- 8H-carborundum, -1.5% strain applied along the [1$\bar{1}$00] axis: PBEsol average volume per atom 10.2 Å3/atom; vs experiment: unstrained SiC (8-layer polytype, P63mc): volume 10.34 Å³/atom (diffraction)
- rhombohedral YSI (R$\bar{3}$m, No. 166): HSE06+D3(BJ) calculated E$_g$ 3.38 eV
- orthorhombic Ni$_5$Zr (Cmmm, No. 65), -0.8% strain applied along the [010] axis: HSE06 average volume per atom 12.0 Å3/atom
- monoclinic Zn$_2$Be$_2$Te$_3$Se (C2, No. 5): PET-MAD-S 1.6 (machine-learned potential) transverse elastic wave velocity in the polycrystal 2.523 km s⁻¹, Debye temperature (elastic) 289.1 K
- rhombohedral AlIn$_4$N$_5$ (R3m, No. 160), ε = -4.5% along [1$\bar{1}$00], all other strain components zero: r2SCAN strain energy E$_s$ 23.43 meV/atom, uniaxial tensile stress (negative in compression) -11.66 GPa
- tetragonal AlInP$_2$ (I$\bar{4}$2d, No. 122), (001) in-plane biaxial strain of -1.5%: PBEsol average volume per atom 22.4 Å3/atom
- tetragonal GaZn$_2$Cd (P4/mmm, No. 123), at the lattice parameters of AuZn$_2$Ga: r2SCAN DOS near E$_F$ (about ±0.2 eV) 0.221 states/eV per atom, isotropically averaged Drude plasma energy 9.347 eV, intraband plasma frequency ω$_p$ (E ∥ ab) 10.66 eV, c-axis Drude plasma frequency 5.913 eV, orientationally averaged ρλ figure of merit 9.082 10⁻¹⁶ Ω m², bulk resistivity × MFP, basal plane 7.097 10⁻¹⁶ Ω m²
- tetragonal HgCaF$_4$ (P4/mmm, No. 123): PBEsol (remark: doubtful: two programs disagree under PBEsol) absorption index k at 193 nm 0.529
- CaMgIn4O8 (Pm): DD-PBE0 calculated E$_g$ 3.95 eV
- orthorhombic C$_2$GeSi$_7$ (Imm2, No. 44): PET-OMAD-S (machine-learned potential) Debye temperature (elastic) 611.2 K
- tetragonal Sc$_2$GeSi$_2$ (P4/mbm, No. 127): LDA (remark: doubtful) DOS near E$_F$ (about ±0.2 eV) 0.432 states/eV per atom
- orthorhombic InCuSrS$_3$ (Cmcm, No. 63): r2SCAN average volume per atom 20.8 Å3/atom
- monoclinic BiIn$_2$LaTeS$_3$ (Pm, No. 6): PET-OMat-S (machine-learned potential) average volume per atom 30.8 Å3/atom
- tetragonal Al$_3$PAs$_2$ (I$\bar{4}$m2, No. 119), (001) in-plane biaxial strain of +2%: TPSS average volume per atom 22.8 Å3/atom
- Rb3Li2I5 (Immm): HSE06 calculated E$_g$ 4.51 eV
- tetragonal GaZn$_2$Ca$_3$ (P4/mmm, No. 123), (100)-plane biaxial strain: +1%, cell clamped out of plane: PBEsol lowest optical phonon frequency at Γ (imaginary shown as negative) 82.72 1/cm
- AlBN2 (Pc), +1% uniaxial strain along [001]: GW (G0W0@HSE06) calculated E$_g$ 4.43 eV
- MgRuZn (Imma): PBEsol K$_0$ 130 GPa
- tetragonal Ag$_2$RhTi (I4/mmm, No. 139), 1.5 GPa: HSE06 (remark: without LO-TO splitting) top zone-centre optical mode 237 1/cm
- tetragonal AlB$_3$N$_4$ (P$\bar{4}$m2, No. 115): DD-RSH-CAM calculated minimum vertical band gap 5.705 eV
- rhombohedral Pb$_7$Se$_4$Te$_3$ (R3m, No. 160): MACE-MPA-0 (machine-learned potential) average volume per atom 32.4 Å3/atom
- LiNbO2 (P63/mmc), -1% biaxial strain in the (10-10) plane: HISS calculated minimum vertical band gap 2.647 eV, strain energy E$_s$ 2.434 meV/atom, ⟨σ$_∥$⟩ (tension positive) -4.200 GPa
- tetragonal CaCsBN$_2$ (I$\bar{4}$m2, No. 119): EV93 (remark: doubtful) average high-frequency dielectric constant 3.381, static refractive index n(0) averaged over directions 1.839
- tetragonal SnZrHf (I4mm, No. 107): HSE06 formation energy from the elements -0.43 eV atom⁻¹